{"formula": "orthorhombic Ga5CdFe", "sg": "Ama2, no. 40", "xc": "SevenNet-l3i5 (machine-learned potential)", "volume [Å³/atom]": 16.7}
{"formula": "B11 AuTi", "xc": "PET-OMAD-S (machine-learned potential)", "volume [Å³/atom]": 16.4, "expt.": "AuTi (Pm-3m): volume = 17.23 Å³/atom (diffraction)"}
{"formula": "palmierite-type Nb2Ba3O8", "xc": "MS2", "volume [Å³/atom]": 17.5, "expt.": "volume = 17.29 Å³/atom (diffraction)"}
{"formula": "γ-titanium monoaluminide", "case": "uniaxial strain ε = +2.25% along [110]", "xc": "EAM (force field)", "volume [Å³/atom]": 17.4}
{"formula": "rhombohedral Al4Ag", "sg": "R-3m, no. 166", "case": "uniaxial strain ε = -1.2% along [1-100]", "xc": "PBEsol", "volume [Å³/atom]": 16.2}
{"formula": "orthorhombic AlGa3P2As2", "sg": "Fmm2, no. 42", "xc": "GFN1-xTB (tight binding)", "volume [Å³/atom]": 22.7}
{"formula": "Ba2IrScO6", "sg": "I4/mmm", "xc": "r²SCAN", "volume [Å³/atom]": 13.6}
{"formula": "VNbTaO6", "sg": "P42nm", "xc": "SevenNet-l3i5 (machine-learned potential)", "remark": "not the ground state", "volume [Å³/atom]": 12.1}
{"formula": "cubic Cu7YO12", "sg": "Im-3, no. 204", "xc": "PBEsol", "volume [Å³/atom]": 9.4}
{"formula": "hexagonal CrTiP", "sg": "P-62m, no. 189", "case": "ε_biax = +2.4% in the (0001) plane", "xc": "HSE06", "volume [Å³/atom]": 12.8, "expt.": "unstrained CrTiP (P-62m): volume = 12.96 Å³/atom (diffraction)"}
{"formula": "trigonal MnBa2O3", "sg": "P-3m1, no. 164", "case": "at 4 GPa", "xc": "PET-OMat-S (machine-learned potential)", "volume [Å³/atom]": 17.2, "expt.": "MnBa2O3 (Cc) at ambient pressure: volume = 17.88 Å³/atom (diffraction)"}
{"formula": "orthorhombic CoCr5", "sg": "Cmmm, no. 65", "xc": "r²SCAN", "remark": "doubtful", "volume [Å³/atom]": 12.4}
{"formula": "monoclinic C10H8N2S2", "sg": "P21/c, no. 14", "xc": "HSE06+D3", "volume [Å³/atom]": 11.0, "expt.": "volume = 10.94 Å³/atom (153 K, diffraction)"}
{"formula": "CuAl2-type dichromium boride", "case": "ε_biax = -1% in the (001) plane", "xc": "PBEsol", "volume [Å³/atom]": 9.0, "expt.": "unstrained Cr2B (I4/mcm): volume = 9.67 Å³/atom (diffraction)"}
{"formula": "orthorhombic Co2TiZr2Si3", "sg": "Cmc21, no. 36", "xc": "MACE-MPA-0 (machine-learned potential)", "volume [Å³/atom]": 14.9}
{"formula": "tetragonal Ir3Pd3Ta2Mg4", "sg": "P4/mmm, no. 123", "xc": "PET-OMat-S (machine-learned potential)", "volume [Å³/atom]": 15.9}
{"formula": "tetragonal Ga2Co4TaMg", "sg": "P4/mmm, no. 123", "xc": "PBEsol", "volume [Å³/atom]": 12.4}
{"formula": "WIr3", "sg": "Pm-3m", "xc": "GAM", "volume [Å³/atom]": 14.6, "expt.": "WIr3 (P63/mmc): volume = 14.35 Å³/atom (diffraction)"}
{"formula": "Ga5AgSeS7", "sg": "R3m", "xc": "PET-OMat-S (machine-learned potential)", "volume [Å³/atom]": 20.3}
{"formula": "rhombohedral Rb3SbSeTe3", "sg": "R3m, no. 160", "xc": "r²SCAN", "volume [Å³/atom]": 42.1}
{"formula": "W2Ta3Ni", "sg": "Cm", "xc": "r2SCAN+rVV10", "volume [Å³/atom]": 16.1}
{"formula": "orthorhombic MoTiHf4", "sg": "Amm2, no. 38", "xc": "r²SCAN", "volume [Å³/atom]": 20.3}
{"formula": "monoclinic AlAsS2", "sg": "P2/c, no. 13", "case": "at 1.5 GPa", "xc": "r²SCAN", "volume [Å³/atom]": 19.1}
{"formula": "Sn2TiSe5Te", "sg": "P3m1", "xc": "r2SCAN+rVV10", "volume [Å³/atom]": 26.0}